Formula	Symmetry	Case	Functional	Remark	Result	lab value
orthorhombic RuFeO<sub>4</sub>	Cmmm, no. 65	-	r2SCAN	-	mean atomic volume 10 A^3/atom	-
cubic ZnAu	P2<sub>1</sub>3, no. 198	-	r2SCAN	-	net magnetic moment μ 0.0 μB per atom	-
Ag3V4O12	C2	-	r2SCAN	-	B<sub>0</sub> 54 GPa	-
LiMgH3	R-3	-	r2SCAN	-	mass density 1.19 g/cm³; energy above the lowest-energy combination of other phases 19 meV per atom; atomisation energy per atom 2.39 eV/atom	-
triclinic GaZrSi<sub>2</sub>	P-1, no. 2	-	r2SCAN	-	ΔH<sub>f</sub> -0.5 eV/atom	-
LaGa2P3	P21/m	-	r2SCAN+rVV10	-	mean atomic volume 22 A^3/atom	-
orthorhombic Ga<sub>2</sub>MnSi<sub>3</sub>	Cmcm, no. 63	-	r2SCAN	-	net magnetic moment μ 0.0 μB per atom	-
monoclinic In<sub>2</sub>NiGeO<sub>6</sub>	P2<sub>1</sub>/c, no. 14	-	r2SCAN+U	-	largest atom-resolved magnetic moment 1.70 Bohr magnetons; magnetic polarization J 0.00 T; magnetic energy difference ΔE = E<sub>other</sub> − E<sub>FM</sub> (lowest-energy other order) -2 meV per magnetic atom	-
cotunnite-type ZrO2	Pnma	(001) surface	r2SCAN	-	γ<sub>surf</sub> 1.2 J/m2	ZrO2 (phase not stated): mean surface energy = 0.6 J/m²
MnCrO4	Cmmm	-	r2SCAN+U	-	mean atomic volume 9 A^3/atom	MnCrO4 (Cmcm): volume = 12.84 Å³/atom (298 K, diffraction)
tetragonal RuHfZnO<sub>6</sub>	P-42<sub>1</sub>m, no. 113	-	r2SCAN	-	energy above the lowest-energy combination of other phases 93 meV per atom; electronic density of states at the Fermi level N(E<sub>F</sub>) 0.18 per eV per atom	-
monoclinic NbAsO<sub>3</sub>	P2<sub>1</sub>, no. 4	-	r2SCAN+rVV10	-	mean atomic volume 14 A^3/atom	-
K2Na3B3	Cmce	-	r2SCAN	-	net magnetic moment μ 0.0 μB per atom	-
orthorhombic Sc<sub>2</sub>PdO<sub>4</sub>	Pbcn, no. 60	-	r2SCAN	-	net magnetic moment μ 0.0 μB per atom	-
monoclinic Al<sub>2</sub>Co<sub>2</sub>S<sub>5</sub>	Pm, no. 6	-	r2SCAN+rVV10	-	net magnetic moment μ 0.0 μB per atom	-
trigonal Ti<sub>3</sub>C	P-3m1, no. 164	-	r2SCAN	-	mean atomic volume 14 A^3/atom	-
orthorhombic ZnMg<sub>2</sub>Te<sub>3</sub>	Cmc2<sub>1</sub>, no. 36	light: 450, lifetime: 1, gap: HSE06, bands: semilocal	AMSET (on r2SCAN's bands)	-	electron mobility in the cell 267.2 cm²/(V s); hole mobility in the cell 22.4 cm²/(V s)	-
spinel magnesium scandium selenide	Fd-3m, no. 227	-	r2SCAN+rVV10	-	mean atomic volume 25 A^3/atom	-
orthorhombic tricopper silicide	Cmcm, no. 63	-	the learned potential PET-MAD, at its own relaxed structure and not DFT's	-	MLIP-relaxed volume 11.79 A^3/atom; formation energy ΔE<sub>f</sub> with structures relaxed and evaluated by a machine-learned interatomic potential -0.047 eV/atom; MLIP energy above competing phases (MLIP-relaxed structures) 31 meV per atom	Cu3Si (phase not stated): formation enthalpy = -13.6 kJ/mol, or -0.0352 eV/atom
monoclinic boron trioxide	P2<sub>1</sub>/m, no. 11	-	r2SCAN	-	mass density 3.25 g/cm³; energy above the lowest-energy combination of other phases 99 meV per atom; atomisation energy per atom 6.63 eV/atom	B2O3 (amorphous): density = 1.844 g/cm³ (291 to 298 K); B2O3 (hexagonal, P3121): cohesive energy = 6.4718 eV per atom (0 K)
CrAu7Bi	Amm2	-	r2SCAN	-	net magnetic moment μ 0.0 μB per atom	-
triclinic SnCo<sub>2</sub>BaN<sub>2</sub>	P1, no. 1	-	r2SCAN	-	mass density 6.10 g/cm³; energy above the lowest-energy combination of other phases 209 meV per atom; atomisation energy per atom 4.19 eV/atom; electronic density of states at the Fermi level N(E<sub>F</sub>) 0.52 per eV per atom	-
monoclinic Cu<sub>7</sub>O<sub>3</sub>	C2/c, no. 15	-	r2SCAN	the magnetic order is undecided	largest atom-resolved magnetic moment 0.58 Bohr magnetons; magnetic polarization J 0.01 T; absolute value of the spin polarization at E<sub>F</sub> 14 %; magnetic energy difference ΔE = E<sub>other</sub> − E<sub>FM</sub> (lowest-energy other order) -44 meV per magnetic atom	-
rhombohedral ZnMg<sub>2</sub>O<sub>3</sub>	R3m, no. 160	-	AFQMC on cohesion (with the RPA's size correction)	-	cohesive energy from auxiliary-field quantum Monte Carlo 4.62 eV/atom; relative correlation contribution to the cohesive energy 32 %	-